- Ir₄Cr, (110)-cut slab, roughly 8 Å in thickness, corresponding to a {210} face of the cubic parent: SCAN+rVV10 electronic DOS in a window of about ±0.2 eV centered on the Fermi energy 1.121 states/eV per atom, degree of spin polarisation around EF 14.72 %, maximum local spin moment 2.326 μ_B
- GaV₂, (110)-cut slab, roughly 11 Å in thickness, outermost Ga sites occupied by Sn: DFT (PBEsol) electronic DOS in a window of about ±0.2 eV centered on the Fermi energy 1.161 states/eV per atom, degree of spin polarisation around EF -15.90 %, maximum local spin moment 0.502 μ_B
- YFe4Sn6 in I-42m, (001) surface, 14.1 Å film: HSE06 hybrid DFT electronic DOS in a window of about ±0.2 eV centered on the Fermi energy 0.321 states/eV per atom, degree of spin polarisation around EF -24.66 %, maximum local spin moment 3.020 μ_B
- La4Ga2Al in R-3m: DFT (PBEsol) electronic DOS in a window of about ±0.2 eV centered on the Fermi energy 1.001 states/eV per atom, second-order elastic constant C11 63.67 GPa, second-order elastic constant C12 50.33 GPa, second-order elastic constant C13 23.67 GPa, second-order elastic constant C33 85.92 GPa, second-order elastic constant C44 9.20 GPa
- (100)-oriented ordered Ga₀.₅Al₀.₅As surface in Imm2, no. 44, film 7.4 angstroms in thickness: DFT (PBEsol) (remark: doubtful) electronic DOS in a window of about ±0.2 eV centered on the Fermi energy 0.281 states/eV per atom
- Ga₂Y₂Se in R3̄m, no. 166: WC electronic DOS in a window of about ±0.2 eV centered on the Fermi energy 0.247 states/eV per atom
- ZrTi2C3 in I4/mmm, (110) surface, 6.7 Å film: HISS electronic DOS in a window of about ±0.2 eV centered on the Fermi energy 0.103 states/eV per atom
- (100)-oriented AlTa₄Ge surface in I422, no. 97, film 9.4 angstroms in thickness: r2SCAN meta-GGA electronic DOS in a window of about ±0.2 eV centered on the Fermi energy 0.718 states/eV per atom
- Ga₂Mg₅Ba in Immm, no. 71: DFT-LDA electronic DOS in a window of about ±0.2 eV centered on the Fermi energy 0.424 states/eV per atom
- (110)-oriented In₂RhIr surface in Fm3̄m, no. 225, film 11.3 angstroms in thickness: r²SCAN+SOC electronic DOS in a window of about ±0.2 eV centered on the Fermi energy 0.438 states/eV per atom
- (110)-oriented Fe₂MnGe surface in F4̄3m, no. 216, film 7.9 angstroms in thickness: r2SCAN meta-GGA electronic DOS in a window of about ±0.2 eV centered on the Fermi energy 0.524 states/eV per atom, degree of spin polarisation around EF -20.38 %, maximum local spin moment 3.973 μ_B
- (110)-oriented BiZrHf surface in I4mm, no. 107, film 13.2 angstroms in thickness: r²SCAN+SOC electronic DOS in a window of about ±0.2 eV centered on the Fermi energy 1.002 states/eV per atom
- (001)-oriented Sc₂As surface in P4/nmm, no. 129, film 14.8 angstroms in thickness: HSE06 hybrid DFT electronic DOS in a window of about ±0.2 eV centered on the Fermi energy 0.737 states/eV per atom
- (100)-oriented Pt₂MnTa surface in I4/mmm, no. 139, film 3.9 angstroms in thickness: r2SCAN meta-GGA (remark: doubtful) electronic DOS in a window of about ±0.2 eV centered on the Fermi energy 0.666 states/eV per atom
- AlW₄Ta₅ in P4/mmm, no. 123: HSE12s electronic DOS in a window of about ±0.2 eV centered on the Fermi energy 0.457 states/eV per atom
- (112̄0)-oriented WTiN₂ surface in P3m1, no. 156, film 7.6 angstroms in thickness: r2SCAN meta-GGA electronic DOS in a window of about ±0.2 eV centered on the Fermi energy 0.425 states/eV per atom
- Sc4RhPd2Ga in R-3m, (10-10) surface, 5.3 Å film: r2SCAN meta-GGA electronic DOS in a window of about ±0.2 eV centered on the Fermi energy 0.748 states/eV per atom
- (100)-oriented CrNa₃O₄ surface in I4̄2m, no. 121, film 12.5 angstroms in thickness: r2SCAN meta-GGA electronic DOS in a window of about ±0.2 eV centered on the Fermi energy 0.310 states/eV per atom, degree of spin polarisation around EF 100 %, maximum local spin moment 1.156 μ_B
- (001)-oriented ZnZr₂C surface in Cmcm, no. 63, film 6.8 angstroms in thickness: DFT (PBEsol) electronic DOS in a window of about ±0.2 eV centered on the Fermi energy 0.517 states/eV per atom
- AlPt₂Co₃, (110)-cut slab, ~8 Å thick ({110} of the parent tetragonal lattice), outermost Al replaced by Cu: SOGGA electronic DOS in a window of about ±0.2 eV centered on the Fermi energy 1.406 states/eV per atom, degree of spin polarisation around EF -61.64 %, maximum local spin moment 1.981 μ_B
- (110)-oriented InRu₃Nb₂ surface in P4/mmm, no. 123, film 6.7 angstroms in thickness: DFT (PBEsol) electronic DOS in a window of about ±0.2 eV centered on the Fermi energy 0.675 states/eV per atom
- (111)-oriented RhCa₂ surface in Fm3̄m, no. 225, film 15.7 angstroms in thickness: optB86b-vdW electronic DOS in a window of about ±0.2 eV centered on the Fermi energy 0.831 states/eV per atom
- (110)-oriented Al₄CuCo₃ surface in P4/mmm, no. 123, film 4.0 angstroms in thickness: DFT-LDA electronic DOS in a window of about ±0.2 eV centered on the Fermi energy 1.076 states/eV per atom
- Bi₃In₂Ca₂ in C2/m, no. 12: optB88-vdW electronic DOS in a window of about ±0.2 eV centered on the Fermi energy 0.266 states/eV per atom
- FeIr2Ni in I-4m2: r2SCAN meta-GGA electronic DOS in a window of about ±0.2 eV centered on the Fermi energy 0.844 states/eV per atom, avg. Fermi velocity vF 2.802 10⁵ m/s, degree of spin polarisation around EF -4.01 %, maximum local spin moment 3.040 μ_B
- (112̄0)-oriented Pt₂LaSrAs₂ surface in P3̄m1, no. 164, film 6.4 angstroms in thickness: AM05 electronic DOS in a window of about ±0.2 eV centered on the Fermi energy 0.849 states/eV per atom
- Cr2NiB2 in Immm, (010) surface, 10.8 Å film: TM electronic DOS in a window of about ±0.2 eV centered on the Fermi energy 0.661 states/eV per atom
- PuBr₃ in Cmcm, no. 63, 2D form, 2-layer-thick film: rVV10+SOC (remark: doubtful) electronic DOS in a window of about ±0.2 eV centered on the Fermi energy 1.557 states/eV per atom
- (100)-oriented PdTa₂ surface in Fmmm, no. 69, film 12.7 angstroms in thickness: r²SCAN+SOC electronic DOS in a window of about ±0.2 eV centered on the Fermi energy 0.835 states/eV per atom
- (101̄0)-oriented GaIr₃Y₂ surface in P6₃/mmc, no. 194, film 9.5 angstroms in thickness: HISS electronic DOS in a window of about ±0.2 eV centered on the Fermi energy 0.444 states/eV per atom
- PtPdNi2, (11-20) film, about 8 Å thick, with Co for the outermost Pd: HSE06 hybrid DFT electronic DOS in a window of about ±0.2 eV centered on the Fermi energy 0.204 states/eV per atom, degree of spin polarisation around EF -8.65 %, maximum local spin moment 2.369 μ_B
- MnGe in P6/mmm, no. 191: DFT (PBEsol) electronic DOS in a window of about ±0.2 eV centered on the Fermi energy 0.714 states/eV per atom, degree of spin polarisation around EF 27.19 %, maximum local spin moment 1.908 μ_B; vs experiment: MnGe (B20 cubic, P213): ordered moment 1.83 μB (for Mn, 10 K, neutron powder diffraction)